cubic perovskite PbSnO<sub>3</sub> by PW91 -> calculated energy band gap 0.83 eV [experiment: PbSnO3 (Fd-3m): band gap 2.8 eV (powder, UV-vis diffuse reflectance)]
rocksalt HfN by rev-vdW-DF2 -> cell volume per atom 11.5 A^3/atom [experiment: volume 11.53 Å³/atom (diffraction)]
AuAlSe<sub>2</sub> (R3m) by PBE+SOC -> N(E) within ~0.2 eV of E<sub>F</sub> 0.170 states/eV per atom, average v<sub>F</sub> 3.242 10⁵ m/s
ReSTe (F-43m), +4.5% shear strain between [001] and [110] by PET-OMat-S+D3(BJ) (machine-learned potential) -> E(ε) − E(0) 8.250 meV atom⁻¹, shear stress τ 2.784 GPa
YSc<sub>6</sub>InN<sub>8</sub> (C2/m), at 12 GPa by DFT-LDA (remark: doubtful: the gap is so narrow that the bands may be inverted) -> m<sub>e</sub>* 0.23 m_0
Li<sub>2</sub>Mg<sub>4</sub>CoAu (R-3m), -1.2% uniaxial strain along [0001] by DFT (PBEsol) -> unit cell dimension a 4.525 Å, lattice parameter c 21.95 Å, crystal density 4.697 g/cc, average nearest-neighbor distance 2.676 Å, shortest Li–X distance (X in the first shell) 2.679 Å, maximum first-shell Li–neighbour separation r<sub>max</sub> 3.208 Å
cubic InP (F-43m), +2% biaxial strain in the (001) plane by GFN1-xTB (tight binding) -> lowest Γ-point phonon frequency excluding acoustic modes (imaginary reported as negative) 322.1 cm^-1
HgMg<sub>3</sub>S<sub>3</sub>Se (P3m1) by DFT (PBEsol) -> hole conductivity effective mass (directional harmonic mean) 0.405 m_0
ZrN (P6<sub>3</sub>/mmc), -1.5% uniaxial strain along [11-20] by DFT-LDA -> N(E) within ~0.2 eV of E<sub>F</sub> 0.264 states/eV per atom, E(ε) − E(0) 3.885 meV atom⁻¹, σ (uniaxial, tension positive) -7.032 GPa
PbZnSeTe (R3m), on the lattice of CdZnSeTe by DFT-LDA -> lowest Γ-point phonon frequency excluding acoustic modes (imaginary reported as negative) -28.30 cm^-1
KBiO<sub>3</sub> (R-3c) by PBE+D3(BJ) -> cell volume per atom 15.4 A^3/atom
Mg<sub>2</sub>HgZnS<sub>4</sub> (P4mm) by optB88-vdW (remark: doubtful: it includes the strain energy of another functional's geometry) -> formation energy per atom -0.98 eV per atom
delta-WN (P-6m2), +3% biaxial strain in the (0001) plane, other dimensions held by CHGNet 0.3.0 (machine-learned potential) (remark: without LO-TO splitting) -> highest phonon wavenumber at q = 0 (without LO–TO splitting) 181 cm^-1
pyrochlore Cd<sub>2</sub>Nb<sub>2</sub>O<sub>7</sub>, on the lattice of Cd2Re2O7 by DFT (r2SCAN) -> calculated energy band gap 2.60 eV
PbI2 (P42/mnm) by PET-OMAD-S (machine-learned potential) -> cell volume per atom 44.8 A^3/atom [experiment: PbI2 (R-3m): volume 41.84 Å³/atom (diffraction)]
GaPO<sub>4</sub> (I-4) by DFT-LDA (remark: doubtful: it includes the strain energy of another functional's geometry) -> E − E(P3121) 10.15 meV atom⁻¹
rocksalt GaN (Fm-3m), -0.8% uniaxial strain along [111] by DFT (r2SCAN) -> hole conductivity effective mass (directional harmonic mean) 0.638 m_0, E(ε) − E(0) 0.936 meV atom⁻¹, σ (uniaxial, tension positive) -4.092 GPa [experiment: unstrained GaN (phase not stated): hole mass 0.6 m_e (4 K)]
GaS, two-dimensional structure by RPBE (remark: without LO-TO splitting) -> highest phonon wavenumber at q = 0 (without LO–TO splitting) 347 cm^-1
ZrSeTe, two-dimensional structure, on the lattice of MoSeTe by DFT (PBE) -> average nearest-neighbor distance 2.717 Å, distance between the outermost atomic planes 4.207 Å, average distance from the Zr site to its 8 nearest neighbors 2.922 Å
SnPtSe<sub>4</sub>, two-dimensional structure by DFT-LDA -> electron affinity χ 4.89 eV
CdGa<sub>2</sub>S<sub>4</sub> (Fd-3m), on the lattice of CdAl2S4 by DFT (r2SCAN) -> calculated energy band gap 1.96 eV [experiment: unstrained CdGa2S4 (defect chalcopyrite, I-4): band gap 3.44 eV (298 K)]
Mn<sub>2</sub>Co<sub>2</sub>N (P4/mmm) by PET-OMat-S (machine-learned potential) -> G<sub>VRH</sub> 69.21 GPa, E<sub>VRH</sub> 178.9 GPa, single-crystal elastic constant C11 219.9 GPa, single-crystal elastic constant C12 64.11 GPa, single-crystal elastic constant C13 102.6 GPa, single-crystal elastic constant C33 377.7 GPa
Cu<sub>2</sub>InGaO<sub>4</sub> (P-3m1), at 9 GPa by DFT (PBE) -> calculated smallest valence-to-conduction band gap at the same k-point 1.228 eV
K<sub>6</sub>IrCrF<sub>12</sub> (R-3m), at 4 GPa by DFT (PBE) -> net magnetization 0.15 μ_B/atom